Simulation summary

Within PBEsol, FrRbK2Br3Cl (space group Pm) is found to have an atomic volume of 39 Å³/atom. Within rVV10, Al₃InTe₂S₂ (space group Cm) is found to have an atomic volume of 28 Å³/atom. Sn₃SiO₈ (space group P2/m) was studied in PBEsol, where its atomic volume equals 11 Å³/atom. AlLuZnSeTe₃ (space group P1) was studied in r²SCAN, where its atomic volume equals 33 Å³/atom. Within PBEsol, MgO₂ (space group Pa-3) is found to have an atomic volume of 9 Å³/atom. Within r²SCAN, ZnRuMnV (space group F-43m) (remark: doubtful) is found to have an atomic volume of 13 Å³/atom. Sr2CrN3 (space group P-1) was studied in PBEsol, where its atomic volume equals 15 Å³/atom. Measurements on it find a volume of 15.60 Å³/atom (173 K, diffraction). TiAg8 (space group I4/mmm) was studied in PET-OMat-S (machine-learned potential), where its atomic volume equals 18 Å³/atom.